Simulation summary

Within B3PW91, WOBr₄ [I4] (biaxially strained by -2.25% in the (001) plane, cell otherwise fixed) is found to have a computed band gap of 2.04 eV.
Zr3TiSe8 [Cmmm] (+1.5% uniaxial strain along [010]) was studied in r2SCAN, where its computed band gap equals 0.17 eV.
Within HSE06, Fe₄AlSi₃ [P4/mmm] (-2.4% (100) biaxial strain) is found to have a computed band gap of 0.00 eV.
CaAg2S2 [P-3m1] (at 5 GPa) was studied in HSE03, where its computed band gap equals 1.77 eV.
Experimentally, SnS2 (P-3m1) has a band gap of 2.28 eV (single crystal, p-type, halogen-free vapor transport, 5% excess sulfur). SnS₂ [R3̄m] (at 3 GPa) was studied in HSE06+D3(BJ), where its computed band gap equals 2.00 eV.
Within r2SCAN, PdNb2Se6 [C2/m] (-1.5% biaxial strain in the (100) plane, other dimensions held) is found to have a computed band gap of 0.00 eV.
Experimentally, MgZnO2 (alloy, P63mc) has a band gap of 4.5 eV (film). MgZnO₂ [C2/m] (-3% (001) biaxial strain) was studied in r2SCAN, where its computed band gap equals 3.01 eV.
NS2 [P42nm] (at 8 GPa) was studied in r²SCANh, where its computed band gap equals 1.49 eV.
SnPb₄Se₅ [R3̄m] was studied in HSE06, where its computed band gap equals 0.52 eV.
C7H9NO6S [P-1] (at 0.5 GPa) was studied in rev-vdW-DF2, where its computed band gap equals 3.20 eV.
NpGa₂ [Fd3̄m] was studied in HSEsol, where its computed band gap equals 0.00 eV.
Within GLLB-SC, Ag₂CdZn₃Ga₂S₈ [P1] (uniaxial [010] strain of +3%, laterally clamped) is found to have a computed band gap of 2.73 eV.